Crystal; Symmetry; Theory; Remark; Formation energy [eV per atom]; observed
B6Sb; R-3m, no. 166; r2SCAN; -; 0.01; -
Pb2MgSTeSe; Cm, no. 8; optPBE-vdW; -; -0.75; -
hafnium palladium oxide Hf3PdO; Cmcm, no. 63; r2SCAN; -; -1.41; -
IrGeTe4; P2/m, no. 10; OFR2; doubtful: it includes the strain energy of another functional's geometry; -0.20; -
ZrPt3Se6Te2; P3m1, no. 156; HSE06; doubtful: it includes the strain energy of another functional's geometry; -0.73; -
Cr-Pt compound Cr3Pt; Pm-3m, no. 221; r2SCAN; -; 0.26; -
Mo-Mn compound Mo3Mn2; P4/mmm, no. 123; BEEF-vdW; doubtful: it includes the strain energy of another functional's geometry; 0.15; -
Li2CdSTe; P3m1, no. 156; RPA@r2SCAN; doubtful: it includes the strain energy of another functional's geometry; -1.05; -
Fe5RhPt2; P3m1; TM; doubtful: it includes the strain energy of another functional's geometry; 0.09; -
zirconium titanium chromium nitride Zr2Ti2Cr3N7; R3m, no. 160; PBEsol; -; -1.27; -
Co6Ru; C2/m; r2SCAN; -; 0.06; -
tantalum iridium germanide Ta2IrGe2; P4/mbm, no. 127; PBEsol; -; -0.24; -
gold lead antimonide Au12Pb3Sb; Fmm2, no. 42; SevenNet-l3i5 (machine-learned potential); -; -0.02; -
scandium ruthenium telluride Sc6RuTe2; P-62m, no. 189; MACE-MPA-0 (machine-learned potential); -; -0.74; -
orthorhombic perovskite MgTiO3; Pnma; MACE-MPA-0 (machine-learned potential); -; -3.03; MgTiO3 (R-3): formation enthalpy = -1570 kJ/mol, or -3.26 eV/atom (298 K, Kubaschewski's thermochemical tables)
strontium copper zinc antimonide Sr2CuZn2Sb3; P6_3/mmc, no. 194; MACE-MPA-0+D3(BJ) (machine-learned potential); -; -0.55; -
Sr-Au-In compound SrAu4In2; I4/mmm, no. 139; HSE06; -; -0.45; -
Pb2ZnF6; I4/mmm; LDA; -; -2.49; -
C5H4Cl2OS2; C2/c, no. 15; HSE06+D3(BJ); -; -0.23; -
Au-Ag-In-Bi compound Au3AgIn3Bi2; C222_1, no. 20; SevenNet-0 (machine-learned potential); -; -0.11; -
Np-Ni-Sn compound NpNi2Sn2; I4/mmm, no. 139; r2SCAN; -; -0.30; -
Cu-Au-Al compound Cu2AuAl; P4/mmm, no. 123; HSE06; doubtful: it includes the strain energy of another functional's geometry; -0.20; -
indium tantalum niobium oxide In2TaNbO8; P2, no. 3; LDA; doubtful: it includes the strain energy of another functional's geometry; -2.66; -
H4GeNBr3; R3, no. 146; r2SCAN+D3(BJ); -; -0.69; -
Be2SbN3; Cmc2_1, no. 36; PBEsol; -; -0.48; -
InAlB2Sb4; I-42m, no. 121; r2SCAN; -; 0.27; -
hafnium tin platinum selenide HfSnPtSe6; R3, no. 146; LDA; doubtful: it includes the strain energy of another functional's geometry; -0.61; -
Nb-Zn-Sn compound NbZn2Sn; P4/mmm, no. 123; MS-B86bl; -; -0.05; -
BaCuTeO6; P-31c, no. 163; MS-PBEl; doubtful: it includes the strain energy of another functional's geometry; -1.24; -
Ti-Pt-Ga compound TiPtGa; P6_3/mmc, no. 194; PBEsol; -; -0.86; -
La12PdAuIn4; P-62m; PBEsol; -; -0.43; -
Ga6TeSe2S3; P3m1, no. 156; r2SCAN+D3(BJ); -; -0.66; -